[LC-ωPBE] Cd3BeS2Te2 in Pm, +1.5% biaxial strain in the (001) plane, other dimensions held: calculated band gap = 6.05 eV
[HSE06] IrAl2 in Fm-3m, +2% uniaxial strain along [111]: calculated band gap = 0.00 eV
[N12-SX] Ca₃SnF₂ in Cmcm, No. 63: calculated band gap = 1.32 eV
[HSE12s+SOC] CaIrGaSn in Cmc2₁, No. 36, at 2 GPa: calculated band gap = 0.00 eV
[PBEsol+DMFT] MoZrTi2O8 in P422: calculated band gap = 0.79 eV
[LDA] FeCo₂Ga in P4/mmm, No. 123: calculated band gap = 0.00 eV; vs lab value: FeCo2Ga (Fm-3m): band gap = 0 eV (metallic, no gap)
[B3PW91] CsBe₄As₃ in P4/mmm, No. 123, -1.5% axial strain in the [001] direction: calculated band gap = 1.62 eV
[HSE06] CaLaFe4Pb4 in P4/mmm: calculated band gap = 0.00 eV
[MS2] Fe3AlSiGe in P4/mmm: calculated band gap = 0.00 eV
[r²SCAN] CuSi2 in Fm-3m: calculated band gap = 0.00 eV
[HSE06] Zr₃Co₂Cu₃ in P6̄2m, No. 189, -2.25% axial strain in the [0001] direction: calculated band gap = 0.00 eV
[OFR2] Ti₂Ir₂Co₂ZnGa in P4̄m2, No. 115: calculated band gap = 0.00 eV
[rSCAN] ScAgSe2 in P3m1: calculated band gap = 1.46 eV
[MS-B86bl] Sn4P5 in C2/m: calculated band gap = 0.00 eV
[HSE12] Na₂BrI in P4/mmm, No. 123, ordered, space group P2/m, 67% unlike pairs: calculated band gap = 5.22 eV
[PBEsol+DMFT] Cr₃Ru₄Zn in R3̄m, No. 166: calculated band gap = 0.00 eV
[r²SCAN] Mg₂Hg₄SSe₅ in P3m1, No. 156: calculated band gap = 0.00 eV
[HSE06+D3(BJ)] C₃H₆N₁₀Se₃ in P1, No. 1, at 2 GPa: calculated band gap = 0.77 eV
[PBEsol+D3(BJ)+SOC] K₂AgCuTe₂ in P6̄m2, No. 187: calculated band gap = 0.19 eV
[HSE06] Fe₃Au₅ in P2/m, No. 10, keeping the Fe₃Ir₅ lattice: calculated band gap = 0.00 eV
[HSE06] La₂GaAl₂Pb in P6̄m2, No. 187: calculated band gap = 0.00 eV
[B3LYP] AgIn₂AsS₂ in I4̄m2, No. 119: calculated band gap = 1.06 eV
[PBEsol] Pb2SnZnTe4 in P4/mmm, at 4 GPa: calculated band gap = 0.00 eV
[LDA] Ba₃SiO in Pm3̄m, No. 221, keeping the Sr₃SiO lattice: calculated band gap = 0.00 eV; vs lab value: unstrained Ba3SiO (orthorhombic inverse perovskite, Pnma): band gap = 0.62 eV (ceramic, 300 K, diffuse reflectance)